| Formula | Symmetry | System | Method | Remark | Result | experiment |
|---|---|---|---|---|---|---|
| 2H-WSe<sub>2</sub> | - | +3% equibiaxial strain in (0001) | PET-MAD-S 1.6+D3(BJ) (machine-learned potential) | without LO-TO splitting | top zone-centre optical mode 301 cm^-1 | unstrained WSe2 (P63/mmc): highest zone-centre phonon 310 cm⁻¹ (resonant Raman scattering) |
| Cu1 Pt7 | Fm-3m, cubic | [110] axis strained uniaxially by +1% | PET-OMAD-S (machine-learned potential) | - | energy difference ΔE with respect to the unstrained lattice 0.838 meV/atom; σ<sub>uniaxial</sub> (tensile > 0) 1.728 GPa | - |
| Ge1 O4 Si1 | C2, monoclinic | -0.75% equibiaxial strain in (001) | GGA-PBEsol | - | computed band gap E<sub>g</sub> 4.0 eV | - |
| O6 Pb2 Sn1 Ti1 | P4/mmm, tetragonal | - | mBJ | doubtful | hole effective mass (harmonic mean over directions) 0.600 mₑ | - |
| Ce1 Ru2 Si2 | I4/mmm, tetragonal | -0.5% equibiaxial strain in (001) | GGA-PBE | doubtful | near-Fermi-level density of states (DOS, window half-width ≈ 0.2 eV) 1.059 states/eV per atom | - |
| InGaS2 | P-6m2 | - | LDA | - | C<sub>13</sub> 13.81 GPa; C<sub>33</sub> 45.54 GPa; C<sub>44</sub> 10.46 GPa | - |
| KLaHfPbO6 | F-43m | - | HSE06@PBE | doubtful | computed band gap E<sub>g</sub> 5.1 eV | - |
| HfO2 | Pca21 | - | HSE06@PBE | - | computed band gap E<sub>g</sub> 6.2 eV | HfO2 (phase not stated): band gap 5.8 eV |